Hf₂ZrSeTe₅ (P3m1, no. 156) / optB88-vdW / volume 30.7 Å³ per atom
SrMgSb (strontium magnesium antimonide) (I4/mmm, no. 139) / PET-OMat-S (machine-learned potential) / volume 29.9 Å³ per atom
CuAuCdSiTe₄ (I4̄, no. 82) / optB88-vdW / highest zone-centre vibration of the computed cell 316.3 cm⁻¹ / energy of mixing from Cu2CdSiTe4 and Au2CdSiTe4 in the I-42m structure 0.192 meV/atom
MnFeSe₂ (manganese iron selenide) (P4̄m2, no. 115) / rVV10 (remark: doubtful: the run may have ended in a false, metastable or unconverged electronic or spin state) / formation energy -0.24 eV per atom
Ba3SrSi2S8 (C2) / DFT-HSE06 / calculated smallest direct gap 4.275 eV / shear modulus (Hill average) 16.16 GPa / Young's modulus (Hill average) 41.60 GPa / Poisson's ratio (Hill average) 0.287 / longitudinal speed of sound in a polycrystal 3.953 km/s / transverse speed of sound in a polycrystal 2.162 km/s
Y-Rh-Cu compound Y₂Rh₂Cu (Immm, no. 71) / HSEsol / lowest optical phonon at the zone centre (negative if imaginary) 103.9 cm⁻¹
Y₂ScN₂ (yttrium scandium nitride) (Cm, no. 8) / rMS-RPBEl / density of states within about 0.4 eV of the Fermi level 0.357 states/eV per atom / energy of mixing from Sc3N2 and Y3N2 in the P-3m1 structure 48.28 meV/atom
Ti₂GeN (P6₃/mmc, no. 194) / DFT-r2SCAN / formation energy -1.30 eV per atom
Sc₈Si₅C (I4̄, no. 82) / MS-PBEl / calculated band gap 0.00 eV
half-Heusler ScRhTe / DFT-HSE06 / calculated band gap 1.01 eV
AlB2-type calcium disilicide / DFT-PBEsol / density of states within about 0.2 eV of the Fermi level 0.523 states/eV per atom / mean Fermi velocity 6.677 10⁵ m/s
Be-Nb-Os-Ga compound BeNbOsGa (F4̄3m, no. 216) / DFT-r2SCAN / hole mass (harmonic mean over directions) 0.353 m_e
BaSb2B2O7 (R32) / SevenNet-l3i5+D3(BJ) (machine-learned potential) / volume 14.0 Å³ per atom
NbRuGe (niobium ruthenium germanide) (P6̄m2, no. 187) / PET-MAD-S 1.6 (machine-learned potential) / volume 15.4 Å³ per atom
tetragonal zircon BVO, +1.6% biaxial strain in the (001) plane, other dimensions held / DFT (LDA) / energy relative to the unstrained cell 5.433 meV/atom / mean in-plane stress, positive in tension 3.677 GPa
Mg-Cu-Al compound MgCu₄Al (F4̄3m, no. 216) / DFT-HSE06 (remark: without LO-TO splitting) / highest zone-center phonon 328 cm⁻¹
Mn2CoSn (F-43m), +2.4% uniaxial strain along [111] / DFT-r2SCAN / volume 15.1 Å³ per atom
CsInTe₂ (cesium indium telluride) (C2, no. 5) / SOGGA / volume 48.7 Å³ per atom; vs measured: CsInTe2 (C2/c): volume 42.56 Å³/atom (293 K, diffraction)
Mg₅ZnSe₂Te₄ (P3m1, no. 156) / DFT-r2SCAN / calculated smallest direct gap 2.065 eV
15R-zinc sulphide, +4.5% biaxial strain in the (0001) plane / DFT-PBEsol (remark: without LO-TO splitting) / highest zone-center phonon 324 cm⁻¹; vs measured: unstrained ZnS (F-43m): highest zone-centre phonon 277 cm⁻¹ (Raman scattering at room temperature)
Ca₂RuNiGe₂ (calcium ruthenium nickel germanide) (P4̄m2, no. 115) / PET-OMat-S (machine-learned potential) / lowest optical phonon at the zone centre (negative if imaginary) 117.8 cm⁻¹
Sr2PtO4 (Imma), on the lattice of Ca2PtO4 / r2SCAN+rVV10 / calculated smallest direct gap 1.703 eV
CaMg2Pt2 (I4/mmm), on the lattice of CaMg2Au2 / vdW-DF2 / density of states within about 0.2 eV of the Fermi level 0.372 states/eV per atom
Sc₂Ni₂Te (scandium nickel telluride) (P6̄m2, no. 187) / DFT-HSE06 / density of states within about 0.2 eV of the Fermi level 0.667 states/eV per atom
CdAl₂Te₄ (cadmium aluminum telluride) (I422, no. 97) / DFT-PBEsol / formation energy -0.23 eV per atom
RuGe₂ (ruthenium germanide) (Pnnm, no. 58) / r2SCAN+rVV10 / volume 16.5 Å³ per atom
Pt-Zn-In compound PtZn₂In (I4̄m2, no. 119) / r2SCAN+SOC / volume 15.9 Å³ per atom
Tl₆AsPO₈ (P3, no. 143) / DD-r2SCANH / calculated band gap 4.25 eV
ordered Ni₅Sn₀.₅Ge₀.₅ (C2/m, no. 12) / DFT-PBEsol / bulk modulus 210 GPa
WNbSi (tungsten niobium silicide) (Pmmn, no. 59) / PET-MAD-S 1.6 (machine-learned potential) (remark: doubtful: it relaxed to a cell whose proportions differ from the given one's by over 8%) / formation energy -0.40 eV per atom
Mn-Fe-Al compound MnFeAl₄ (P4/mmm, no. 123) / DFT-r2SCAN / magnetic moment 0.40 μB per atom
YNi3ZnAl (P2/m) / DFT-r2SCAN / volume 14.5 Å³ per atom